Computed values

| crystal | space group | case | expt. | method | remark | V/N [Å^3/atom] |
|---|---|---|---|---|---|---|
| YTiPd6 | Pmm2 | - | - | r²SCAN | - | 16.1 |
| silicon disulfide | P6₃/mmc, no. 194 | - | SiS2 (I-42d): volume 21.34 Å³/atom (diffraction) | rev-vdW-DF2 | - | 18.0 |
| C₁₈H₁₆N₄O₂ | P1̄, no. 2 | at a pressure of 4 GPa | C18H16N4O2 (P-1) at ambient pressure: volume 9.82 Å³/atom (293 K, diffraction) | HSE06+D3(BJ) | - | 7.5 |
| Ti₄TaGe₅ (titanium tantalum germanide) | P4/mmm, no. 123 | - | - | LDA | - | 15.3 |
| C₈H₈N₂O₂ | C2/c, no. 15 | at a pressure of 3 GPa | C8H8N2O2 (C2/c) at ambient pressure: volume 9.38 Å³/atom (133 K, diffraction) | SevenNet-0+D3(BJ) (machine-learned potential) | - | 7.8 |
| intermetallic CuAl₆ | I4/mmm, no. 139 | - | - | EAM (force field) | - | 15.0 |
| Ti₂Co₃Si (titanium cobalt silicide) | P6₃/mmc, no. 194 | - | - | MACE-MPA-0 (machine-learned potential) | - | 12.3 |
| HfMo₂Si₂C₅ | P3m1, no. 156 | - | - | GGA-PBEsol | - | 12.3 |
| intermetallic CoPtFe₆ | P6̄m2, no. 187 | - | - | PET-OMat-S (machine-learned potential) | not the ground state | 11.8 |
| intermetallic Nb₂VCr | P4/mmm, no. 123 | - | - | MACE-MPA-0 (machine-learned potential) | - | 15.4 |
| Ga₄Se₃S | Cm, no. 8 | ordered Cm structure with 44% unlike-atom pairs | - | HSE06+D3 | - | 24.3 |
| beta-tellurium dioxide | Pbca, no. 61 | at a pressure of 6 GPa | TeO2 (Pbca) at ambient pressure: volume 15.36 Å³/atom (diffraction) | PET-OMat-S+D3(BJ) (machine-learned potential) | - | 13.7 |